Calculated properties

PBEsol run on TaSnS2 (space group P63/mmc), neutral O interstitial, 32-atom cell finished: N(E) within ~0.4 eV of EF = 0.302 states/eV per atom
LAK run on TaNbCN (space group P3m1), H_N center, dopant: H, 25% finished: N(E) within ~0.4 eV of EF = 0.382 states/eV per atom
PBE run on ordered Ga0.5Al0.5Sb (space group P3m1) (remark: doubtful: the gap is so narrow that the bands may be crossed or inverted) finished: calculated band gap = 0.06 eV
HSE06@PBE run on PbSn3O4 (space group P4mm) finished: calculated smallest direct gap = 0.694 eV
LDA run on CuIn4 (space group Ccce), (110) surface, 8.2 Å film finished: vacuum work function = 4.18 eV
PBE run on Ga2Al2NP3 (space group C2), Si_N center, substituted fraction x = 1/4 (remark: doubtful) finished: total spin magnetic moment of the cell = 0.110 μB, maximum spin magnetic moment on a single atom = 0.018 μB
r²SCAN run on La4Ti3O12 (space group R-3), neutral H_i center, 38-atom simulation cell (remark: doubtful: the moment doesn't fit the electron count, so bands are partly filled on this k-mesh) finished: total spin magnetic moment of the cell = 0.502 μB, maximum spin magnetic moment on a single atom = 0.195 μB
PBEsol run on Sr3HfTi2O9 (space group P-3m1) finished: calculated maximum gap around the Fermi energy = 2.207 eV, calculated occupied-unoccupied gap = 2.207 eV
PBE+D3(BJ) run on ordered Ga0.5Al0.5Te (space group P3m1), nanosheet, thickness of 2 layers finished: average nearest-neighbor distance = 2.583 Å, vertical distance between the top and bottom atoms = 13.43 Å, average interlayer distance d = 8.370 Å
PBEsol run on Ni3Sn-type Ti3In finished: lattice parameter a = 5.829 Å, lattice parameter c = 4.729 Å, calculated density = 6.168 g cm⁻³, average nearest-neighbor distance = 2.891 Å, shortest interatomic distance = 2.884 Å [experimental value: a = 5.85 Å (Ni3Sn type)]
PBE run on titanium digermanide (space group Immm), (010) slab, film thickness 5.3 Å finished: vacuum work function = 4.04 eV
r²SCAN run on Ga2AlN3 (space group Cm), P_N center (site 3 of 6), substituted fraction x = 1/18 finished: calculated maximum gap around the Fermi energy = 2.292 eV, calculated occupied-unoccupied gap = 2.292 eV [experimental value: Ga2AlN3 (alloy, P63mc): band gap 4.09 eV (film, photoluminescence peak)]
PBEsol run on ordered InP0.75As0.25 (space group I-42m), neutral V_P center (site 2 of 2), 32-atom supercell, referenced to the pure elements (remark: doubtful) finished: energy of formation = 2.43 eV
PBEsol run on AgCd (space group P-6m2) finished: N(E) within ~0.2 eV of EF = 0.309 states/eV per atom, avg. Fermi velocity vF = 12.39 10⁵ m/s
LDA run on NbVO5 (space group Cc), neutral v_Nb center, 28-atom simulation cell (remark: doubtful) finished: total spin magnetic moment of the cell = 5 μB, maximum spin magnetic moment on a single atom = 1.112 μB
LDA run on A15 Nb3Pt (space group Pm-3n) (remark: doubtful) finished: N(E) within ~0.4 eV of EF = 1.020 states/eV per atom
PBEsol run on Y6Sc4InGaN12 (space group C2/m) finished: ΔHf = -1.54 eV atom⁻¹
AM05 run on HfZrGeSiO8 (space group I-4) (remark: doubtful: it includes the strain energy of another functional's geometry) finished: energy of mixing ΔE_mix (reference states: Zr2GeSiO8 and Hf2GeSiO8, both in space group I-4) = 0.128 meV/atom
PET-MAD-S 1.6 (machine-learned potential) run on LaAgAl3 (space group I4mm) finished: volume = 20.9 A^3/atom
PBEsol run on ordered Hf0.5Ti0.5N (space group P-6m2), Sn_Ti center, substituted fraction x = 1/9 finished: lattice parameter a = 3.043 Å, lattice parameter c = 5.277 Å, average distance from the impurity site to the 6 nearest atoms = 2.210 Å, volume change per atom = 1.829 %
PBE run on Cs2SnCl6 (space group Fm-3m), (111) surface, 17.3 Å film finished: calculated band gap = 2.73 eV [experimental value: bulk Cs2SnCl6 (Fm-3m): optical gap 4.39 eV (powder, UV-vis absorption edge)]
r²SCAN run on InAuPdSn (space group P3m1), (11-20) surface, 6.3 Å film finished: vacuum work function = 4.47 eV
optB86b-vdW run on ordered In0.5Al0.5P (space group P-4m2), (100) slab, film thickness 10.0 Å finished: ionization energy = 5.43 eV
r²SCAN run on ordered Ta0.5Nb0.5 (space group Cmmm), (010) slab, film thickness 18.5 Å finished: N(E) within ~0.2 eV of EF = 1.292 states/eV per atom
PBEsol run on Pa3Sb4 (space group I-43d), La substituting for Pa, 1 in 12 finished: N(E) within ~0.4 eV of EF = 2.085 states/eV per atom
LDA run on titanium monosilicide (space group Cmmm), (010) slab, film thickness 6.1 Å finished: vacuum work function = 3.88 eV
SevenNet-l3i5 (machine-learned potential) run on CoNiSi4 (space group R-3m), (10-10) slab, film thickness 6.5 Å finished: E_surf = 1.56 J m-2
PBE run on CuInSSe (space group Cc), (010) slab, film thickness 8.1 Å finished: average nearest-neighbor distance = 2.364 Å, film thickness t from the outermost nuclear positions = 6.443 Å, shortest interatomic distance = 2.225 Å
r²SCAN run on Nb3Ti5Si8 (space group Cmmm) finished: lattice parameter a = 8.935 Å, lattice constant b = 15.07 Å, lattice parameter c = 3.566 Å
PET-OMat-S+D3(BJ) (machine-learned potential) run on orthorhombic chromium vanadate finished: volume = 11.9 A^3/atom [experimental value: volume 11.38 Å³/atom (diffraction)]
PBE run on ordered PtGe0.5Si0.5 (space group P2_1/m) finished: ΔHf = -0.57 eV atom⁻¹
PBE run on HfZrTi2Si8 (space group Amm2) finished: N(E) within ~0.4 eV of EF = 0.271 states/eV per atom